Calculations on the (110) surface of NbNi6Al (space group Pm-3m) (no spin) with r²SCAN yield a surface energy γ of 2.73 J/m^2.

Calculations on the (101) Ga<sub>4</sub>PdRh<sub>2</sub> surface (space group P4/mmm, tetragonal) with r2SCAN+rVV10 yield a surface energy γ of 1.36 J/m^2.

With r2SCAN+rVV10, we obtain for the (110) BeTe surface (space group P4<sub>2</sub>/mnm, tetragonal) a surface energy γ of 0.49 J/m^2.

With r²SCAN, we obtain for AgMoO<sub>3</sub> (space group Pm-3m, cubic) a ΔH<sub>f</sub> of -1.51 eV atom⁻¹.

Calculations on La5Al3Ti3O18 (space group P3) with HSE yield a net magnetic moment μ of 0.00 μ_B/atom.

Calculations on Sr4PbTaN3 (space group P21) with r²SCAN yield a ΔH<sub>f</sub> of -1.06 eV atom⁻¹.

Calculations on Ba<sub>2</sub>O<sub>7</sub>Sr<sub>2</sub> (space group Pmma, orthorhombic) with HSE yield a computed smallest valence-to-conduction band separation at the same k-point of 4.63 eV.

With r2SCAN+rVV10, we obtain for Be<sub>3</sub>Te<sub>4</sub>Zn (space group P-43m, cubic) a compression modulus of 59 GPa.

Calculations on the (10-1) Ca<sub>5</sub>O<sub>6</sub>Zn surface (space group C2/m, monoclinic) with r²SCAN yield a surface energy γ of 0.74 J/m^2.

With r²SCAN, we obtain for the (130) Hf<sub>3</sub>OZn surface (space group Cmcm, orthorhombic) a r²SCAN adsorption energy of H of -1.22 eV.

With r²SCAN, we obtain for TiMnAl (space group P4122) a ΔH<sub>f</sub> of -0.32 eV atom⁻¹.

With r2SCAN+rVV10, we obtain for Be<sub>31</sub>C<sub>16</sub>Mg (space group I-43m, cubic) a ΔH<sub>f</sub> of -0.23 eV atom⁻¹.

With r²SCAN, we obtain for Nb2Au2Hg7Pb5S4 (space group P3m1) an atomic volume of 25.0 Å³/atom.

Calculations on the (001) AlBMg<sub>2</sub>O<sub>5</sub> surface (space group Pbam, orthorhombic) with r2SCAN+rVV10 yield a surface energy γ of 1.59 J/m^2.

Calculations on 3R-MoTe2 (space group R3m) with optB86b-vdW yield an atomic volume of 25.5 Å³/atom. Experiment gives MoTe2 (P63/mmc) a volume of 24.96 Å³/atom (diffraction).

Calculations on GeNiPd (space group P-62m, hexagonal) with r²SCAN yield an atomic volume of 13.4 Å³/atom.

Calculations on Li2TiTeO6 (space group Pnn2) with HSE yield a computed band gap of 4.23 eV. Measurements on it find a band gap of 3.67 eV.

Calculations on MgPt<sub>2</sub>Zn (space group I4/mmm, tetragonal) with r²SCAN yield an atomic volume of 14.7 Å³/atom.

Calculations on the (0001) N<sub>10</sub>Si<sub>2</sub>Ta<sub>2</sub>Ti<sub>5</sub> surface (space group P-3m1, trigonal) with r²SCAN yield a WF of 5.32 eV.

With r²SCAN, we obtain for Hf<sub>4</sub>N<sub>3</sub>Sn<sub>2</sub> (space group R-3m, rhombohedral) a crystallographic density D<sub>x</sub> of 10.89 g/cm³, an energy above the convex hull of competing phases of 143 meV/atom, a cohesive energy of 6.37 eV atom⁻¹ and a DOS at the Fermi level of 0.29 per eV per atom.

With r2SCAN+rVV10, we obtain for rock-salt LaTe (space group Fm-3m) a modulus of elasticity in shear of 24 GPa and a modulus of elasticity of 64 GPa.

Calculations on Al<sub>3</sub>GaTe<sub>5</sub> (space group R32, rhombohedral) with r2SCAN+rVV10 yield an atomic volume of 30.8 Å³/atom.

With r2SCAN+D4, we obtain for 1T-Se<sub>2</sub>Ti a net magnetic moment μ of 0.00 μ_B/atom.

Calculations on Cu<sub>4</sub>Si<sub>4</sub>Y<sub>3</sub> (space group Immm, orthorhombic) with r²SCAN yield a crystallographic density D<sub>x</sub> of 5.71 g/cm³, an energy above the convex hull of competing phases of 13 meV/atom, a cohesive energy of 4.91 eV atom⁻¹ and a DOS at the Fermi level of 0.20 per eV per atom.